Simulation summary

Experimentally, Ag3PS4 (Pmn21) has a = 7.638, b = 6.853, c = 6.498 Å (single crystal, 296 K, single-crystal XRD, on the paper's own axes). Ag3PS4 (Pmn21) was studied in DFT-r2SCAN, where its unit cell dimension a equals 7.617 Å, its b-axis length equals 6.933 Å, its unit-cell parameter c equals 6.455 Å, its ρ equals 4.703 g/cm³, its mean nearest-neighbour (NN) spacing equals 2.228 Å and its minimum atomic pair distance r_min equals 2.042 Å.

Within PET-OMat-S+D3(BJ) (machine-learned potential), Bi substituting for S (site 2 of 2) in ordered ZnS0.5Se0.5 (R3m) (site fraction 1/8) is found to have a ΔE_sub of 3.63 eV.

the In2NP(11-20) surface (P3m1) (5.7 Å thick) was studied in PET-OMAD-S (machine-learned potential), where its surface energy per unit area equals 0.65 J/m2.

Within DFT-HSE06, Bi substituting for Mo in ordered W0.5Mo0.5Se2 (P-1) (site fraction 1/4) is found to have a highest spin moment of any atom of 0.546 μ_B.

Within PET-OMAD-S (machine-learned potential), the epsilon-InAu3(100) surface (4.7 Å thick) is found to have a surface energy per unit area of 0.78 J/m2.

Within DFT-r2SCAN, Al2Mg3N4 (C2/c) is found to have a mean atomic volume of 10.7 A^3/atom.

When CuAl2 (I4/mcm) is measured, the volume is 14.96 Å³/atom (diffraction). fluorite-type CuAl2 was studied in DFT-PBEsol, where its mean atomic volume equals 15.7 A^3/atom.

Within DFT-PBEsol, the C54 TiGe2(010) surface (Fddd) (6.4 Å thick) is found to have an electronic density of states near the Fermi level (within about 0.2 eV) of 0.514 states/eV per atom.

Within CHGNet 0.3.0 (machine-learned potential), TiHfNiFeO6 (R3) is found to have a compression modulus of 129 GPa.

Within DFT-PBEsol, the ordered Hf0.5Ti0.5S2(010) surface (Cmmm) (16.8 Å thick) is found to have an electron affinity χ of 6.11 eV.

Within rSCAN, Ti substituting for Al in AlF3 (Pm-3m) (site fraction 1/8) is found to have a net spin magnetization integrated over the cell of 1 μ_B and a highest spin moment of any atom of 0.831 μ_B.

In experiments on ScN (Fm-3m), the formation enthalpy is -313.8 kJ/mol, or -1.626 eV/atom (298.15 K). rock salt ScN was studied in DFT-PBEsol, where its E_form equals -2.07 eV per atom.